Tl2TeO6 [P321] by HSE06 -> theoretical least direct gap 1.04 eV
Mo3Ni2Si3(131) surface [Cmcm], no spin by r²SCAN -> surface energy 1.85 J/m²
LiSi3BO8 [P1] by G0W0@r2SCAN, before the exciton -> theoretical band gap by G0W0, before the exciton 8.97 eV
NaLaScTaO6 [Pc] by r²SCAN -> bulk modulus 161 GPa
Au2(O2)F6 [P-31m] by r2SCAN+rVV10 -> formation energy -0.72 eV per atom
2H-NbSe2 by r2SCAN+rVV10 -> volume 22.3 Å³ per atom [observed: volume = 21.44 Å³/atom (diffraction)]
Cu3NiO6 [P21/c] by r2SCAN+U -> volume 9.8 Å³ per atom
NaNbO3 [C2/c] by r²SCAN -> net magnetic moment 0.00 μB per atom
BaSe2S [Cmm2], (110) surface by r2SCAN+rVV10 -> surface energy 0.55 J/m²
GaSbTe [R-3m] by r2SCAN+rVV10 -> density 5.52 g/cm³, energy above competing phases 33 meV/atom, cohesive energy 3.02 eV/atom, states at Fermi level 0.02 per eV per atom
InZr3N5 [Cm] by r²SCAN -> volume 13.5 Å³ per atom
Bi2CoO5 [P-1] by r2SCAN+U+rVV10 -> theoretical band gap 0.93 eV
Cu2PdGeO5 [P2/m] by r²SCAN -> largest atomic moment 0.59 μB, magnetisation 0.00 T, size of the spin polarisation at Fermi level 0.00 %, lead of parallel spins over the best other order -17 meV per magnetic atom
MgInSi [Cmcm] by r²SCAN -> formation energy -0.04 eV per atom
BaGa5Si3 [P21/m], no spin by r²SCAN -> theoretical band gap 0.00 eV
BaCoO2 [P3121] by r2SCAN+U -> density 5.63 g/cm³, energy above competing phases -2 meV/atom
YRuVO6 [C2] by r²SCAN -> net magnetic moment 0.00 μB per atom
Mo2Rh15Pd [P-6m2] by r²SCAN -> theoretical band gap 0.00 eV
Fe17O24 [Cm] by r2SCAN+U -> formation energy -1.63 eV per atom
CoTi2Te5 [P21/m] by r2SCAN+rVV10 -> formation energy -0.61 eV per atom
SrVO3F [P21/m] by r²SCAN -> formation energy -3.15 eV per atom
TaFe3C [P4/mmm] by r²SCAN -> net magnetic moment 1.51 μB per atom
ScFe2Ir4Zn [P4/mmm] by r²SCAN -> bulk modulus 227 GPa
Zr2FeN [P63/mmc] by r²SCAN -> volume 15.2 Å³ per atom
CoPtGa2O6 [P-1] by r2SCAN+U -> formation energy -1.53 eV per atom
CsRbSc6In6(NO2)2F40 [Pm] by r²SCAN -> formation energy -3.10 eV per atom
Sr3PtTe4 [P-1] by r²SCAN -> theoretical least direct gap 0.93 eV
NaLiTi2H2F12 [P1] by r2SCAN0 -> theoretical least direct gap 7.97 eV, density 2.54 g/cm³, energy above competing phases 45 meV/atom
Ni3Ga2Sb4 [P21/m] by r2SCAN+rVV10 -> formation energy -0.24 eV per atom
Th2BC [Cmcm] by r²SCAN -> density 10.59 g/cm³, energy above competing phases 138 meV/atom, cohesive energy 6.71 eV/atom
Ni3(AsO4)2 [R-3m] by r2SCAN+U (remark: the crystal is unstable) -> energy to give off O2 3.12 eV per molecule
P4O10 [R3] by r²SCAN -> density 2.11 g/cm³, energy above competing phases 60 meV/atom, cohesive energy 5.03 eV/atom [observed: P4O10 (H-form, R3c): density = 2.3 g/cm³; P4O10 (hexagonal, R3c): cohesive energy = 4.9512 eV per atom (0 K)]